PBEsol predicts that Al4PAs3 (P-4m2) has a mean electron effective mass of 0.30 m_e.

HSE06@PBE gives monoclinic Ge4N4OS (Cm) (uniaxial strain ∥ [010]: +2%) a calculated band gap of 4.03 eV.

PBEsol gives Hf3InN4 (Pm-3m) a volume of 11.8 Å³/atom.

PBE predicts that orthorhombic PtPdSi2 (platinum palladium silicide) (Pmc2_1) (biaxial ε_∥ = -2%, (001) plane) (remark: doubtful: the k-mesh, or the interpolation on it, may be too coarse) has a density of states within about 0.2 eV of the Fermi level of 0.255 states/eV per atom.

PET-OMAD-S (machine-learned potential) gives Au2In3Sb (R3m) a shear modulus (Hill average) of 7.06 GPa, a Young's modulus (Hill average) of 20.49 GPa, an elastic constant C11 of 81.89 GPa, an elastic constant C12 of 68.62 GPa, an elastic constant C13 of 64.57 GPa and an elastic constant C33 of 79.71 GPa.

GLLB-SC gives petedunnite (CaZnSi2O6) (C2/c) a calculated band gap of 7.36 eV.

r2SCAN+D3(BJ) predicts that trigonal Sn2HfS6 (tin hafnium sulfide) (P-3m1) (-3% biaxial strain in (0001), no Poisson relaxation) has a mean electron effective mass of 0.51 m_e.

r²SCAN gives 1T-tantalum(IV) selenide (under 2 GPa pressure) a density of states within about 0.2 eV of the Fermi level of 0.439 states/eV per atom and a mean Fermi velocity of 6.176 10⁵ m/s.

Experiment gives CsGeI3 (R3m) a volume of 42.79 Å³/atom (293 K, diffraction). CHGNet 0.3.0 (machine-learned potential) predicts that cubic CsGeI3 (Pm-3m) has a volume of 43.6 Å³/atom.

PBEsol+D3(BJ) gives a freestanding sheet of bismuth trisulfide a hole mass (harmonic mean over directions) of 0.498 m_e.

MACE-MPA-0 (machine-learned potential) gives tetragonal In5P4Sb (I-4) a shear modulus (Hill average) of 25.32 GPa, a Young's modulus (Hill average) of 66.81 GPa, an elastic constant C11 of 89.42 GPa, an elastic constant C12 of 43.99 GPa, an elastic constant C13 of 51.08 GPa and an elastic constant C33 of 82.75 GPa.

PBE predicts that a freestanding sheet of zinc aluminum selenide (in the ZnAl2S4 lattice) has an electron affinity of 3.41 eV.

PBEsol gives Al2NP (R3m) (+1% uniaxial strain along [1-100], other dimensions held) a lowest optical phonon at the zone centre (negative if imaginary) of 148.7 cm⁻¹.

PET-MAD-S 1.6 (machine-learned potential) gives rhombohedral Pd5SiSn (R3m) (under 12 GPa pressure) a volume of 14.6 Å³/atom.

PBEsol predicts that Zr5CN4 (R-3m) (+1.6% biaxial strain in the (10-10) plane) has a strain normal to the (10-10) plane of -1.166 %.

PBE gives hexagonal WPtS2Te2 (P-6m2) a density of states within about 0.2 eV of the Fermi level of 0.551 states/eV per atom.